Computed values

## AlN$_{6}$Sc$_{4}$Y in P4mm, No. 99
PBE0 results
calculated minimum vertical band gap: 1.357 eV

## tetragonal zircon BiVO4 in I41/amd, at 6 GPa
HSE06 results
calculated minimum vertical band gap: 3.387 eV

## Cd$_{4}$PbSe$_{5}$ in Imm2, No. 44
PBE results
calculated minimum vertical band gap: 1.382 eV

## Al$_{2}$GaInN$_{4}$ in P3m1, No. 156
GW (G0W0@PBE) results
calculated minimum vertical band gap: 2.155 eV

## S$_{2}$SnZn in R3m, No. 160, under biaxial strain of +2.4% in the (0001) plane
HSE06@PBE results
calculated minimum vertical band gap: 1.314 eV

## Al$_{4}$MgO$_{8}$Zn in Cm, No. 8, under biaxial strain of -0.75% in the (001) plane
r2SCAN results
calculated minimum vertical band gap: 4.124 eV

## As$_{2}$BGa in R3m, No. 160
LDA results
calculated minimum vertical band gap: 0.475 eV

## GeN$_{4}$Si$_{2}$ in Pm, No. 6, uniaxially strained by +2% along [010], zero transverse strain
MS2 results
calculated minimum vertical band gap: 4.086 eV

## Al4Te2SeS in P3m1
r2SCAN+D3(BJ) results
calculated minimum vertical band gap: 1.828 eV

## BaPb2Zr3O9 in Amm2
PBE results
calculated minimum vertical band gap: 3.356 eV

## Al$_{3}$As$_{2}$P in Imm2, No. 44
HSE06@PBE results
calculated minimum vertical band gap: 2.265 eV

## 3C-GaP
PBEsol0 results
calculated minimum vertical band gap: 3.454 eV
experiment: smallest direct gap = 2.74 eV

## F$_{2}$HIn in P4/mmm, No. 123, ε$_{biax}$ = -2.4% in the (001) plane, all other strains zero
PBEsol+D3(BJ) results
calculated minimum vertical band gap: 2.558 eV

## layered hexagonal AlN in P6$_{3}$/mmc, No. 194, under uniaxial strain of +1.2% in the [0001] direction
LDA results
calculated minimum vertical band gap: 3.192 eV
experiment: AlN (F-43m): smallest direct gap = 5.93 eV (film, spectroscopic ellipsometry)

## AsI$_{6}$Sb, ultrathin sheet
PBEsol results
calculated minimum vertical band gap: 2.175 eV

## gamma-CuI
PBEsol results
calculated minimum vertical band gap: 1.192 eV
experiment: band gap = 3.1 eV (approximate value)

## γ-O$_{7}$Si$_{2}$Y$_{2}$
HSE06@PBE results
calculated minimum vertical band gap: 6.884 eV

## cubic O$_{3}$Y$_{2}$ in Ia-3, No. 206, under biaxial strain of -1% in the (001) plane
HSE06@PBE results
calculated minimum vertical band gap: 5.841 eV
experiment: unstrained O3Y2 (Ia-3): band gap = 5.6 eV (approximate value)

## CsSrF3 in Pm-3m
GW (G0W0@PBE) results
calculated minimum vertical band gap: 9.563 eV

## Sc5Al3N8 in P-6m2, P-6m2 order with 75% unlike pairs
LDA results
calculated minimum vertical band gap: 1.888 eV

## Ge$_{2}$SbScSe$_{5}$ in P3m1, No. 156
LDA+SOC results
calculated minimum vertical band gap: 0.389 eV

## LaNaO$_{6}$Ti$_{2}$ in P4/mmm, No. 123
HSEsol results
calculated minimum vertical band gap: 3.639 eV

## Ag$_{2}$GaInSe$_{4}$ in I-4, No. 82, under biaxial strain of -1.2% in the (110) plane
PBEsol results
remark: doubtful: the gap is so narrow that the bands may be crossed or inverted
calculated minimum vertical band gap: 0.090 eV
experiment: unstrained AgGa0.5In0.5Se2 (alloy, I-42d): band gap = 1.4 eV (optical transmission edge)

## Cd$_{2}$SeTe$_{3}$Zn$_{2}$ in R3m, No. 160
LDA results
calculated minimum vertical band gap: 0.213 eV